Calculated properties

Task: estimate the DFT (r2SCAN) result for RbSeS4 in P-1, triclinic.
Answer: r2SCAN gap without the coupling 1.12 eV

Task: estimate the DFT (r2SCAN) result for BiIrBr6 (bismuth iridium bromide) in C2, monoclinic.
Answer: r2SCAN gap without the coupling 1.72 eV

Q: What does DFT (r2SCAN) give for CaCu4S3 (calcium copper sulfide) in Cmcm, orthorhombic?
A: The r2SCAN gap without the coupling is 0.29 eV.

Q: What does DFT (r2SCAN) give for Li2HfO6H6 in R-3, rhombohedral?
A: The r2SCAN gap without the coupling is 6.15 eV.

Task: estimate the DFT (r2SCAN) result for Rb4OBr2 in I4/mmm.
Answer: r2SCAN gap without the coupling 0.92 eV

Task: estimate the DFT (r2SCAN) result for MgZnSe2 (magnesium zinc selenide) in R3m, rhombohedral.
Answer: r2SCAN gap without the coupling 2.27 eV

Q: What does DFT (r2SCAN) give for CdBeS2 (cadmium beryllium sulfide) in I-42d, tetragonal?
A: The r2SCAN gap without the coupling is 2.97 eV.

Q: What does DFT (r2SCAN) give for LaTa(PO4)2(SO4) in Cc?
A: The r2SCAN gap without the coupling is 3.65 eV.

Q: What does DFT (r2SCAN) give for SnCs2As2O6 in P-3m1, trigonal?
A: The r2SCAN gap without the coupling is 2.90 eV.

Q: What does DFT (r2SCAN) give for C6H6CuN5 in Pmmn, orthorhombic?
A: The r2SCAN gap without the coupling is 3.48 eV.

Q: What does DFT (r2SCAN) give for MgGe3Br8 in R-3m, rhombohedral?
A: The r2SCAN gap without the coupling is 2.74 eV.

As measured, LiCuIn2Se4 (alloy, I-42d) has a band gap of 1.5 eV.
Q: What does DFT (r2SCAN) give for LiCuIn2Se4 (lithium copper indium selenide) in I-4, tetragonal?
A: The r2SCAN gap without the coupling is 0.86 eV.

Task: estimate the DFT (r2SCAN) result for Tl2IF5 in P-1, triclinic.
Answer: r2SCAN gap without the coupling 2.77 eV

Q: What does DFT (r2SCAN) give for AuCs4HF2 in P2/m, monoclinic?
A: The r2SCAN gap without the coupling is 2.52 eV.

Task: estimate the DFT (r2SCAN) result for Ta3PoI7 in P3m1, trigonal.
Answer: r2SCAN gap without the coupling 0.59 eV

Task: estimate the DFT (r2SCAN) result for Ag2CaGeS4 in I-42m, tetragonal.
Answer: r2SCAN gap without the coupling 0.45 eV

Q: What does DFT (r2SCAN) give for (NH4)2TiF6 (ammonium hexafluorotitanate(IV)) in P-3m1, trigonal?
A: The r2SCAN gap without the coupling is 5.52 eV.

Q: What does DFT (r2SCAN) give for Ca5Sb2As2 in Cmce, orthorhombic?
A: The r2SCAN gap without the coupling is 0.46 eV.

Task: estimate the DFT (r2SCAN) result for K2Li12Te7 (potassium lithium telluride) in P-3, trigonal.
Answer: r2SCAN gap without the coupling 2.74 eV

Q: What does DFT (r2SCAN) give for C9H9Br2CuN2 in C2/m, monoclinic?
A: The r2SCAN gap without the coupling is 0.33 eV.

Q: What does DFT (r2SCAN) give for C2H6ClN5O4 in P-1, triclinic?
A: The r2SCAN gap without the coupling is 4.70 eV.

Task: estimate the DFT (r2SCAN) result for RbInSb (rubidium indium antimonide) in C2/m, monoclinic.
Answer: r2SCAN gap without the coupling 0.32 eV

In experiments on GeS (orthorhombic, Pnma), the band gap is 1.65 eV (direct).
Task: estimate the DFT (r2SCAN) result for GeS (germanium(II) sulfide) in P3m1, trigonal.
Answer: r2SCAN gap without the coupling 0.78 eV

Task: estimate the DFT (r2SCAN) result for Pb4SeS3 in R-3m, rhombohedral.
Answer: r2SCAN gap without the coupling 0.62 eV